WC gives the (11-20) surface of tantalum phosphide (space group P-6m2) (film thickness 6.6 Å) (remark: doubtful) a density of states within about 0.2 eV of the Fermi level of 0.505 states/eV per atom.
PBE gives a neutral hydrogen vacancy (V_H) (11-fold site) in cotunnite-type calcium hydride (space group Pnma) (supercell size: 48 atoms) a mean outward shift of the defect site's first shell of neighbours of 0.010 Å and a largest shift of a host atom of 0.068 Å.
r2SCAN predicts that vanadium-site niobium (Nb_V) in Fe2VN3 (space group P3m1) (1 out of 4) (remark: doubtful) has a density of states within about 0.4 eV of the Fermi level of 0.625 states/eV per atom.
PBE predicts that ordered Zr0.5Ti0.5N (space group P4/mmm) has a density of states within about 0.4 eV of the Fermi level of 0.403 states/eV per atom.
HSE06 predicts that the (11-20) surface of ordered Cd0.5Hg0.5S0.5Te0.5 (space group P3m1) (film thickness 4.4 Å) has a theoretical smallest direct gap of 2.683 eV.
r2SCAN+rVV10 predicts that bromine-site tellurium (Te_Br) in RbSn2AsBr2 (space group P-6m2) (1 out of 8) (remark: doubtful: the moment doesn't fit the electron count, so bands are partly filled on this k-mesh) has a net spin moment of the cell of 0.748 μB and a largest spin moment on one atom of 0.075 μB.
PBE+D3(BJ) gives titanium-site niobium (Nb_Ti) in TiSnTe4 (space group P3m1) (1 out of 4) a lattice constant a of 3.892 Å, a lattice constant c of 13.01 Å, a mean distance from the doped site to its 6 nearest neighbours of 2.822 Å and a change in volume per atom of -0.152 %.
In the lab, WSSe (P3m1) shows an optical gap of 1.84 eV (film, 1 layer, photoluminescence band centre). LDA predicts that a sheet of WSSe (space group P-3m1) (1 layer) has a theoretical band gap of 1.8 eV.
PBEsol predicts that the (110) surface of palladium diselenide (space group Pa-3) (film thickness 9.0 Å) has a mean distance to the nearest neighbour of 2.429 Å, a distance between the film's outermost nuclei of 8.512 Å and a shortest distance between two atoms of 2.354 Å.
PBEsol gives Cs2TeBr5Cl (space group I4mm) a density of 4.353 g/cm³, a mean distance to the nearest neighbour of 2.919 Å, a lattice constant a of 7.638 Å, a lattice constant c of 10.83 Å, a mean distance from Cl to its nearest neighbour of 2.548 Å and a mean distance from Br to its nearest neighbour of 2.707 Å.
When KInTe2 (I4/mcm) is measured, a = 8.598, c = 7.312 Å (296 K, diffraction). PBE predicts that KInTe2 (space group I4/mcm) has a lattice constant a of 8.795 Å, a lattice constant c of 7.426 Å, a density of 4.731 g/cm³, a mean distance to the nearest neighbour of 3.067 Å and a shortest distance between two atoms of 2.852 Å.
PBEsol gives a neutral chlorine vacancy (V_Cl) (site 2 of 3) in Li6Cl5Br (space group P2/m) (supercell size: 24 atoms) a net spin moment of the cell of 1 μB and a largest spin moment on one atom of 0.017 μB.
PBEsol predicts that Zn substituting for Al (next to 5 Al and 6 Cu) in AlCu (space group P-1) (1 in 15) has a substitution energy of 0.2 eV.
In the lab, undoped GaSe (R3m) shows a band gap of 2.0 eV. PBE+D4 predicts that a neutral Ga-on-Se antisite (site 1 of 2) in gamma-GaSe (space group R3m) (52-atom cell) (remark: doubtful: the moment doesn't fit the electron count, so bands are partly filled on this k-mesh) has a theoretical widest gap near the Fermi level of 1.038 eV and a theoretical gap between filled and empty levels of 0.000 eV.
optB86b-vdW predicts that a neutral zirconium vacancy (V_Zr) in HfZrCN (space group P4/mmm) (supercell size: 32 atoms) has a density of states within about 0.4 eV of the Fermi level of 0.230 states/eV per atom.
r2SCAN+D3(BJ) gives a freestanding sheet of 1T-tantalum disulfide (space group P-3m1) (4-layer) a density of states within about 0.2 eV of the Fermi level of 0.510 states/eV per atom.